formula  symmetry  case  measured  functional  remark  electron band mass [m_0]
WS3  P4/ncc  -  -  PBEsol  -  0.39
Pb3STe2  I4/mmm  -1.6% biaxial strain in the (001) plane  -  r²SCAN  -  0.19
Sc<sub>2</sub>InAl<sub>2</sub>N<sub>5</sub>  Immm  -3% uniaxial strain along [100]  -  r²SCAN  -  0.70
Mg3Y2As4  P-43m  -  -  PBEsol  -  0.43
ordered AlSe<sub>0.625</sub>S<sub>0.375</sub>  P3m1  -  -  PBE+D3(BJ)  -  0.67
In2Ga2SSe3  P3m1  -  -  PBE+D3(BJ)  -  0.10
ordered MnS<sub>0.5</sub>Te<sub>0.5</sub>  Pm  -0.75% uniaxial strain along [100]  -  r2SCAN+rVV10  -  1.19
alpha-cristobalite GaPO<sub>4</sub>  -  +1.6% uniaxial strain along [010], other dimensions held  -  PBEsol  -  0.54
double perovskite Cs<sub>2</sub>CuBiCl<sub>6</sub>  -  -  -  PBEsol  -  0.38
HfSi<sub>3</sub>C<sub>4</sub>  P3m1  at 20 GPa  -  r²SCAN  doubtful  0.79
Mg2SnGeN4  Pc  +2% biaxial strain in the (001) plane  -  mBJ  -  0.29
LiInO<sub>2</sub>  R-3m  -  -  LDA  -  0.34
ZrTiN2Br2  Pmm2  -  -  LDA  doubtful  0.37
In<sub>4</sub>YAl<sub>3</sub>N<sub>8</sub>  Cm  -  -  PBE  -  0.15
ordered WS<sub>1.25</sub>Se<sub>0.75</sub>  Pm  -  -  SCAN  doubtful  0.49
ordered Sn<sub>0.4</sub>Si<sub>0.6</sub>O<sub>2</sub>  C2  -  -  r²SCAN  -  0.84
BaAl2TiO6  P4/mmm  -  -  r²SCAN  -  1.05
CaBaZr<sub>2</sub>O<sub>6</sub>  P4mm  -  -  LDA  doubtful  0.57
rock-salt SrTe  Fm-3m  +1.5% biaxial strain in the (001) plane  -  SCAN  doubtful  0.37
Sc<sub>5</sub>Al<sub>2</sub>N<sub>7</sub>  C2/m  -  -  PBE  -  0.28
TaSbO<sub>5</sub>  Pmmm  -  -  PBEsol  -  0.41
ordered Ga<sub>0.75</sub>Al<sub>0.25</sub>N  Pm  at 20 GPa  -  PBEsol  -  0.25
8H-ZnS  -  -1% biaxial strain in the (0001) plane  unstrained ZnS (F-43m): electron mass = 0.2 m_e (infrared cyclotron resonance in pulsed fields)  PBE  -  0.17
ordered Mg<sub>0.125</sub>Zn<sub>0.875</sub>O  Cm  -  -  PBE+D3(BJ)  -  0.19
B1 AgCl  -  +1% biaxial strain in the (001) plane, other dimensions held  unstrained AgCl (Fm-3m): electron mass = 0.302 m_e  PBEsol  -  0.25
Zn<sub>3</sub>SeTe<sub>2</sub>  P3m1  -  -  r²SCAN  -  0.13
GeSn<sub>2</sub>N<sub>4</sub>  P2<sub>1</sub>/m  +2% uniaxial strain along [001]  -  r²SCAN  -  0.14
HfSn3O8  Cmmm  at 3 GPa  -  PBEsol  -  0.20
SrCaHf2O6  Pmm2  -  -  PBEsol  -  0.74
In<sub>2</sub>GaSb<sub>3</sub>N<sub>6</sub>  Cm  -  -  PBEsol  doubtful  0.79
Mg2ZnO3  P-3m1  -  -  BLYP  -  0.33
ordered Ge<sub>0.25</sub>Si<sub>0.75</sub>  P3m1  at 2 GPa  -  GFN1-xTB (tight binding)  -  0.30